{"compound": "CsRbBr4", "space_group": "C2/m, no. 12", "method": "r²SCAN", "remark": "doubtful", "effective mass of electrons [m0]": 1.11}
{"compound": "CaFeO2", "space_group": "P4/mmm, no. 123", "system": "in the CaCuO2 lattice", "method": "OFR2", "net magnetic moment μ [μ_B/atom]": 0.77}
{"compound": "Ba2Ta2O7", "space_group": "Imma", "system": "on the lattice of Ba2Bi2O7", "method": "HSE", "theoretical min. direct gap [eV]": 4.601}
{"compound": "CdGaSbTe", "space_group": "R3m, no. 160", "system": "biaxial ε_∥ = +0.75%, (0001) plane", "method": "SevenNet-0 (machine-learned potential)", "total energy per atom referenced to zero strain [meV atom⁻¹]": 0.560, "mean in-plane normal stress in the tension-positive convention [GPa]": 0.364}
{"compound": "Nb2Ta3", "space_group": "C2/m, no. 12", "method": "rVV10", "theoretical energy band gap [eV]": 0.00}
{"compound": "CdI2-type silicon disulfide", "system": "+1.5% strain applied along the [11-20] axis", "method": "r2SCAN+rVV10", "theoretical energy band gap [eV]": 1.54}
{"compound": "Al2PSb", "space_group": "Pmn21, no. 31", "system": "in the Ga2PSb lattice", "method": "HSE", "theoretical min. direct gap [eV]": 1.124}
{"compound": "AgAlS2", "space_group": "P3m1", "system": "-1% biaxial strain in the (10-10) plane", "method": "B1WC", "theoretical energy band gap [eV]": 2.91, "observed": "unstrained AgAlS2 (chalcopyrite, I-42d): band gap = 3.13 eV"}
{"compound": "Ir4P4Te3S", "space_group": "R3", "method": "PET-OMat-S (machine-learned potential)", "ΔE_f [eV per atom]": -0.52}
{"compound": "InGa4P5", "space_group": "R3m, no. 160", "method": "HSE", "theoretical min. direct gap [eV]": 2.010}
{"compound": "AuCuIn4", "space_group": "P4/mmm, no. 123", "method": "DFT-LDA", "ΔE_f [eV per atom]": -0.17}
{"compound": "CrFe4Co", "space_group": "F-43m, no. 216", "method": "GGA-PBEsol", "remark": "doubtful", "minimum optical phonon frequency ω_min at the Γ point (imaginary modes negative) [cm⁻¹]": 94.36}
{"compound": "TaZnGe2", "space_group": "P4/nmm, no. 129", "method": "r²SCAN", "volume [A^3/atom]": 16.1}
{"compound": "Li2HgBr4", "space_group": "I-42m, no. 121", "system": "1 GPa", "method": "HSE", "theoretical min. direct gap [eV]": 3.361}
{"compound": "DyRuSi3", "space_group": "I4mm, no. 107", "method": "GGA-PBEsol", "ΔE_f [eV per atom]": -0.73}
{"compound": "AgInP2Se5S", "space_group": "P1, no. 1", "method": "PBEsol+D3(BJ)", "ΔE_f [eV per atom]": -0.21}
{"compound": "Mg3Cu2In", "space_group": "P4/mmm, no. 123", "method": "SG4", "volume [A^3/atom]": 17.5}
{"compound": "BaMg2N2", "space_group": "P-3m1, no. 164", "system": "6 GPa", "method": "r²SCAN", "unit cell dimension a [angstrom]": 3.596, "cell length c [angstrom]": 6.602, "crystal density [g/cc]": 4.805, "average nearest-neighbor distance [angstrom]": 2.286, "shortest Mg nearest-neighbour distance [angstrom]": 2.147, "longest center-to-vertex distance in the Mg coordination polyhedron [angstrom]": 2.175}
{"compound": "ScAl4N5", "space_group": "I-4m2", "method": "r²SCAN", "theoretical min. direct gap [eV]": 3.132, "observed": "Al0.8Sc0.2N (alloy, P63mc): band gap = 5.0 eV (film, absorption edge from spectroscopic ellipsometry)"}
{"compound": "GaAlAs2", "space_group": "P3m1, no. 156", "method": "PBEsol+D3(BJ)", "theoretical energy band gap [eV]": 0.85}
{"compound": "IrSnTe", "space_group": "P21/c, no. 14", "method": "HISS+SOC", "theoretical min. direct gap [eV]": 1.070}
{"compound": "Mo2SSe2Te", "space_group": "Pm, no. 6", "system": "biaxial ε_∥ = +2%, (001) plane", "method": "rVV10", "total energy per atom referenced to zero strain [meV atom⁻¹]": 9.673, "mean in-plane normal stress in the tension-positive convention [GPa]": 3.438}
{"compound": "Mg2Zn2S3Se", "space_group": "P3m1, no. 156", "system": "-1% strain applied along the [11-20] axis", "method": "HSE12s", "theoretical min. direct gap [eV]": 3.045, "total energy per atom referenced to zero strain [meV atom⁻¹]": 0.498, "stress along the uniaxial loading direction (positive for tension) [GPa]": -0.725}
{"compound": "InGa3NAs3", "space_group": "Cm, no. 8", "method": "GGA-PBEsol", "ΔE_f [eV per atom]": -0.12}